Computed values

According to PBEsol, Pd7Ta [C2/m, no. 12] has an atomic volume of 14.7 Å^3/atom.
According to PBEsol, MgMn6Se5Te2 [R3m] has an atomic volume of 26.5 Å^3/atom.
As measured, C28H16N2 (C2/c) at ambient pressure has a volume of 10.38 Å³/atom (190 K, diffraction). At the rVV10 level, C28H16N2 [C2/c] (at 3 GPa) shows an atomic volume of 8.7 Å^3/atom.
At the MS2 level, RuIr3 [Pm-3m] shows an atomic volume of 13.8 Å^3/atom.
According to HSE12s, In2Cu3 [R-3m] has an atomic volume of 17.7 Å^3/atom.
As measured, unstrained SrNb2O6 (P21/c) has a volume of 13.18 Å³/atom (diffraction). At the HSE06 level, SrNb2O6 [P-31m] (-1.6% biaxial strain in the (0001) plane) shows an atomic volume of 14.2 Å^3/atom.
According to MACE-MPA-0 (machine-learned potential), Mg6Ni8ZnCd [Cmmm] (remark: doubtful: it relaxed to a cell whose proportions differ from the given one's by over 8%) has an atomic volume of 14.0 Å^3/atom.
At the PBEsol level, AlInPSb [P2_1/m, no. 11] shows an atomic volume of 22.1 Å^3/atom.
According to PBEsol, Sc3Co2Al4 [P-6] (no spin) has an atomic volume of 16.1 Å^3/atom.
At the PET-OMAD-S (machine-learned potential) level, Sn4GeSi3 [P3m1, no. 156] (external pressure of 3 GPa) shows an atomic volume of 25.6 Å^3/atom.
Experimentally, VTa2O6 (P42/mnm) has a volume of 11.05 Å³/atom (diffraction). At the mBEEF level, VTa2O6 [P4_2/mnm, no. 136] (remark: not the ground state) shows an atomic volume of 11.6 Å^3/atom.
At the rVV10 level, CS2 [P4_2/mnm, no. 136] (external pressure of 4 GPa) shows an atomic volume of 20.3 Å^3/atom.
In the lab, PbCO3 (Pnma) shows a volume of 13.50 Å³/atom (diffraction). According to PBEsol, PbCO3 [Pmmn, no. 59] has an atomic volume of 12.2 Å^3/atom.
At the LDA level, Na2SiN2 [C2/m, no. 12] shows an atomic volume of 14.5 Å^3/atom.
According to WC, PbPd [Cmcm, no. 63] has an atomic volume of 21.6 Å^3/atom.
When C28H20F4N6 (P21/m) is measured, the volume is 10.30 Å³/atom (200 K, diffraction). According to r2SCAN+D3(BJ), C28H20F4N6 [P2_1/m, no. 11] (remark: doubtful: the cell isn't fully relaxed) has an atomic volume of 10.0 Å^3/atom.